{"compound": "tetragonal Y2Sc2Sn2C", "space_group": "No. 139", "method": "DFT (r2SCAN)", "field gradient Vzz (Sn) [×10²¹ V/m²]": -1.38, "field gradient's asymmetry (Sn)": 0.00, "field gradient Vzz (C) [×10²¹ V/m²]": 0.70, "field gradient's asymmetry (C)": 0.00}
{"compound": "tetragonal VPt6Au", "space_group": "No. 123", "method": "DFT (r2SCAN)", "mean Bader charge (V) [e]": 1.47, "mean Bader charge (Pt) [e]": -0.24, "mean Bader charge (Au) [e]": 0.00}
{"compound": "Zn3InGaO6", "space_group": "R3m", "method": "DFT (r2SCAN)", "distance to the next valence band [eV]": 0.00}
{"compound": "GeP3", "space_group": "Pmm2", "method": "DFT (r2SCAN)", "plasma frequency [eV]": 6.55, "rms Fermi velocity [×10⁵ m/s]": 9.76, "resistivity times mean free path [×10⁻¹⁶ Ω m²]": 12.9, "lowest plasma frequency [eV]": 3.21, "highest plasma frequency [eV]": 10.15, "resistivity times mean free path along best axis [×10⁻¹⁶ Ω m²]": 6.40}
{"compound": "monoclinic UNb2O6", "space_group": "No. 12", "method": "r2SCAN+U", "nearest neighbours (Nb–O) [Å]": 1.97, "nearest neighbours (U–O) [Å]": 2.22}
{"compound": "Nb2PtBe2", "space_group": "P4/mbm", "method": "DFT (r2SCAN)", "nearest neighbours (Be–Be) [Å]": 2.18, "nearest neighbours (Pt–Be) [Å]": 2.37, "nearest neighbours (Nb–Be) [Å]": 2.52}
{"compound": "monoclinic K3TlCe2S6", "space_group": "No. 12", "method": "r2SCAN+rVV10", "electrons per atom (filled shells, K 3p)": 6.0, "band centre from the valence band top (filled shells, K 3p) [eV]": -13.49, "electrons per atom (filled shells, Tl 6s)": 1.9, "band centre from the valence band top (filled shells, Tl 6s) [eV]": -3.79, "electrons per atom (filled shells, Tl 6p)": 1.0, "electrons per atom (filled shells, Ce 5d)": 2.1}
{"compound": "rhombohedral CsRb2RuCl6", "space_group": "No. 166", "method": "r2SCAN+rVV10", "computed least direct gap [eV]": 0.65}
{"compound": "tetragonal Ba2Pd4InSb3", "space_group": "No. 115", "method": "DFT (r2SCAN)", "unscreened plasma energy of free electrons [eV]": 4.09, "least unscreened plasma energy over polarisations [eV]": 2.69, "lowest plasmon [eV]": 11.85, "plasmonic quality −ε1/ε2 at 633 nm": 0.59, "sunlight absorbed by an opaque piece [%]": 43, "daylight through a 10 nm film [%]": 53}
{"compound": "monoclinic K3Pr2SmSe6", "space_group": "No. 12", "method": "r2SCAN+rVV10", "distance to the next valence band [eV]": 0.00}
{"compound": "tetragonal Ba2MgSn7", "space_group": "No. 115", "method": "DFT (r2SCAN)", "field gradient Vzz (Ba) [×10²¹ V/m²]": -1.65, "field gradient's asymmetry (Ba)": 0.06, "quadrupole coupling size (Ba) [MHz]": 9.42, "highest NQR line (Ba) [MHz]": 4.71, "field gradient Vzz (Mg) [×10²¹ V/m²]": -0.09, "field gradient's asymmetry (Mg)": 0.00}
{"compound": "1T-manganese diselenide", "space_group": "No. 164", "method": "r2SCAN+rVV10", "nearest neighbours (Mn–Se) [Å]": 2.49}
{"compound": "orthorhombic C6H8Cl8N4Pt", "space_group": "No. 58", "method": "r2SCAN+rVV10", "hole mass (along c) [m_e]": 2.3, "hole mass (along a) [m_e]": 30}
{"compound": "Ra3AsBr3", "space_group": "Pm-3m", "method": "r2SCAN+rVV10 shifted to the HSE06 gap", "direct absorption at 589 nm [per μm]": 12, "efficiency of an ideal solar cell 0.5 μm thick by direct absorption [%]": 30.2}
{"compound": "monoclinic tritellurium dichloride (Te3Cl2)", "space_group": "No. 14", "measured": "band gap 1.52 eV", "method": "hybrid DFT (HSE06)", "computed band gap [eV]": 1.91}
{"compound": "Mg4PdAu5", "space_group": "P4/mmm", "method": "DFT (r2SCAN)", "resistivity times mean free path along worst axis [×10⁻¹⁶ Ω m²]": 10.9}
{"compound": "monoclinic NaBeGaCl4", "space_group": "No. 11", "method": "hybrid DFT (HSE06)", "computed band gap [eV]": 5.14}
{"compound": "orthorhombic Ru6Ga5Sb", "space_group": "No. 71", "method": "DFT (r2SCAN)", "mean Bader basin volume (Ru) [Å³]": 16.3, "mean Bader basin volume (Ga) [Å³]": 11.0, "mean Bader basin volume (Sb) [Å³]": 14.9}
{"compound": "triclinic Ir2Cd3H12", "space_group": "No. 1", "method": "DFT (r2SCAN)", "electron density of states mass [m_e]": 1.5, "effective density of conduction states at 300 K [per cm³]": 4.5e+19, "distance to the next conduction band [eV]": 0.63, "hole mass [m_e]": 0.71, "hole density of states mass [m_e]": 1.1, "effective density of valence states at 300 K [per cm³]": 2.7e+19}
{"compound": "monoclinic CrPd8Au2", "space_group": "No. 12", "method": "DFT (r2SCAN)", "states at the Fermi level [per eV per atom]": 1.10}
{"compound": "monoclinic Rb2Ac2NpS6", "space_group": "No. 12", "method": "r2SCAN+rVV10", "energy above hull [meV/atom]": 70, "cohesive energy [eV/atom]": 5.03, "density [g/cm³]": 4.75, "formation energy with spin-orbit coupling [eV/atom]": -2.054}
{"compound": "trigonal EuMgNi2Ge2", "space_group": "No. 164", "method": "DFT (r2SCAN)", "states at the Fermi level per eV per atom of its element (Eu 5d)": 0.44, "states at the Fermi level per eV per atom of its element (Eu 4f)": 0.84, "states at the Fermi level per eV per atom of its element (Ni 3d)": 0.55, "states at the Fermi level per eV per atom of its element (Ge 4s)": 0.027, "states at the Fermi level per eV per atom of its element (Ge 4p)": 0.46}
{"compound": "HfNb2In", "space_group": "P4/mmm", "method": "DFT (r2SCAN)", "reflectance (450 nm) [%]": 57, "reflectance (550 nm) [%]": 56, "reflectance (633 nm) [%]": 56, "reflectance (650 nm) [%]": 57}
{"compound": "orthorhombic Y3InP", "space_group": "No. 62", "method": "r2SCAN+rVV10", "nearest neighbours (Y–P) [Å]": 2.68, "nearest neighbours (Y–In) [Å]": 3.23}